Calculated properties

Formula; Space group; Case; Theory; Remark; Result; experimental value
Ge2Si; I-4m2; +1% biaxial strain in the (001) plane; LDA; -; wavenumber of the lowest-lying optical phonon at the Brillouin zone centre (negative if imaginary) 80.86 cm^-1; -
Al8AgCuNi2Pt4; Imm2; +3% biaxial strain in the (001) plane, other dimensions held; PET-OMat-S (machine-learned potential); -; "energy relative to the unstrained structure 23.67 meV/atom; direction-averaged in-plane stress σ_ip (positive for tension) 8.295 GPa"; -
CsAuBr2Cl; Cm; -; PBEsol; -; "shortest bond length from Cl to its first coordination sphere 2.333 Å; longest Cl–neighbour distance in the first coordination sphere 2.363 Å"; -
cubic CdCsCl3; -; -; PET-OMAD-S (machine-learned potential); -; "polycrystalline longitudinal sound velocity 3.645 km/s; transverse sound velocity v_t of the polycrystalline aggregate 1.984 km/s; θ_D from the mean sound velocity 216.5 K"; -
ordered Sc0.5In0.5N; P4/mmm; -1% uniaxial strain along [001]; LDA; -; "energy relative to the unstrained structure 1.078 meV/atom; applied uniaxial stress (σ > 0 for tension) -2.784 GPa"; -
thortveitite (Sc2Si2O7); C2/m; -; PBE; -; formation energy from the elements -3.2 eV per atom; -
CaS3; Pmm2; at 0.5 GPa; optB86b-vdW; doubtful: the k-mesh, or the interpolation on it, may be too coarse; volume 21 Å³ per atom; -
S; Pbam; at 4.5 GPa; PET-OMat-S (machine-learned potential); -; H − H(P3221) 224.4 meV/atom; -
Li6BiAsO8; P2; -; SevenNet-l3i5 (machine-learned potential); -; "Voigt–Reuss–Hill shear modulus 48.33 GPa; Young's modulus (Voigt–Reuss–Hill average) 121.3 GPa; Poisson's ratio (Hill) 0.255; polycrystalline longitudinal sound velocity 5.521 km/s; transverse sound velocity v_t of the polycrystalline aggregate 3.165 km/s; θ_D from the mean sound velocity 489.9 K"; -
ordered Ge0.5Si0.5O2; I-4; +1.5% biaxial strain in the (110) plane, other dimensions held; PET-OMat-S (machine-learned potential); -; "energy relative to the unstrained structure 1.978 meV/atom; direction-averaged in-plane stress σ_ip (positive for tension) 1.244 GPa"; -
Cd4PbS4Se; I-4m2; +3% biaxial strain in the (100) plane, other dimensions held; LDA; doubtful; "hole effective mass (harmonic mean over directions) 1.521 mₑ; energy relative to the unstrained structure 17.59 meV/atom"; -
GeO2; Pccn; +4.5% biaxial strain in the (001) plane; PET-OMAD-S+D3(BJ) (machine-learned potential); -; volume 16 Å³ per atom; unstrained GeO2 (P42/mnm): volume = 9.26 Å³/atom (diffraction)